Crystal & Symmetry & Case & Functional & Remark & Result & observed \\
\hline
Ga$_4$Mn & Im-3m, #229 & - & PBE & - & highest spin moment of any atom 1.214 μB & ordered moment = 0.8 μB (cubic PtHg4 type, for Mn, 1.5 K, neutron powder diffraction) \\
MoVS3Te & P3m1 & -1.2% biaxial strain in the (0001) plane & PBE+D3(BJ) & - & highest spin moment of any atom 0.596 μB; strain energy 4.042 meV/atom; mean in-plane stress (negative in compression) -2.784 GPa & - \\
Co$_{12}$Ga$_3$Ta & P4/mmm, #123 & - & PBE & - & highest spin moment of any atom 1.500 μB & - \\
CNi$_6$Sn$_4$ & P6$_3$/mmc, #194 & - & PBE & - & highest spin moment of any atom 0.000 μB & - \\
MnS$_2$ & R-3m, #166 & - & r²SCAN & - & highest spin moment of any atom 3.064 μB & MnS2 (pyrite, Pa-3): ordered moment = 5 μB (for Mn) \\
TiMnO4 & Pmn21 & - & PBEsol & not the ground state & highest spin moment of any atom 2.413 μB & - \\
BrINi & - & two-dimensional crystal & PBE+U & - & highest spin moment of any atom 1.713 μB & - \\
GdNaO$_2$ & I4$_1$/amd, #141 & (001) biaxial strain, ε = +1% & r2SCAN0 & - & highest spin moment of any atom 6.909 μB & - \\